First-principles data

Q: What does PET-OMat-S (machine-learned potential) give for Ga2AlP2Sb (P3m1)?
A: The elastic constant C44 is 32.08 GPa, the Poisson's ratio (Hill average) is 0.253, the Vickers hardness (empirical estimate) is 5.548 GPa, the longitudinal speed of sound in a polycrystal is 5.204 km/s, the transverse speed of sound in a polycrystal is 2.994 km/s and the elastic Debye temperature is 344.9 K.

Q: What does DFT-PBEsol give for ZnBe3O3Se (Pm, #6) (-1.5% uniaxial strain parallel to [100])?
A: The energy relative to the unstrained cell is 1.175 meV/atom and the uniaxial stress, positive in tension is -2.211 GPa.

Q: What does MS2 give for MnTe (R-3m)?
A: The volume is 23.5 Å³/atom.
In experiments on MnTe (P63/mmc), the volume is 25.08 Å³/atom (diffraction).

Q: What does DFT (r2SCAN) give for cobalt palladium boride (Co3PdB2) (Fmm2, #42)?
A: The density of states within about 0.2 eV of the Fermi level is 0.652 states/eV per atom, the spin polarisation near the Fermi level is -64.89 % and the largest spin moment on one atom is 1.487 μB.

Task: estimate the DFT-PBEsol result for silver manganese tin sulfide (Ag2MnSnS4) (I-42m, #121) ((001) in-plane biaxial strain of -2%) (remark: doubtful).
Answer: density of states within about 0.2 eV of the Fermi level 0.092 states/eV per atom and spin polarisation near the Fermi level 22.75 %

Q: What does DFT-PBEsol give for the Cu-Rh-Al compound CuRhAl2 (P4/mmm, #123)?
A: The density is 7.003 g/cm³, the mean distance to the nearest neighbour is 2.570 Å, the lattice constant a is 4.207 Å, the lattice constant c is 2.953 Å and the mean distance from the Cu site to its 8 nearest neighbours is 2.570 Å.

Q: What does DFT (r2SCAN) give for Ru5Pt (Pmmn) (+1.5% biaxial strain in the (001) plane, other dimensions held)?
A: The density of states within about 0.4 eV of the Fermi level is 0.972 states/eV per atom, the energy relative to the unstrained cell is 14.11 meV/atom and the mean in-plane stress, positive in tension is 10.78 GPa.

Q: What does DFT-PBE give for GaAlYLaO6 (R3, #146) ((0001) in-plane biaxial strain of -1.5%)?
A: The electron effective mass is 0.65 m_e.

Q: What does SCAN give for Ba2NbZrO6 (P4/mmm) (-4.5% biaxial strain in the (100) plane) (remark: doubtful: it includes the strain energy of another functional's geometry)?
A: The energy relative to the unstrained cell is 94.25 meV/atom.

Task: estimate the rev-vdW-DF2 result for PbSiC2 (Pmm2, #25) (under 0.5 GPa).
Answer: lattice constant a 2.682 Å, lattice constant b 3.138 Å, lattice constant c 7.425 Å, density 6.890 g/cm³, mean distance to the nearest neighbour 1.901 Å and shortest distance from C to its first shell of neighbours 1.507 Å

Task: estimate the DFT-PBE result for cubic CsO4Cl (-1% uniaxial strain parallel to [110]) (remark: doubtful).
Answer: hole mass (harmonic mean over directions) 4.216 m_e

Task: estimate the RPBE result for ordered Zr0.4Ti0.6N (I4/mmm, #139) ((001) in-plane biaxial strain of +0.75%).
Answer: density of states within about 0.2 eV of the Fermi level 0.461 states/eV per atom, energy relative to the unstrained cell 1.987 meV/atom and mean in-plane stress, positive in tension 3.997 GPa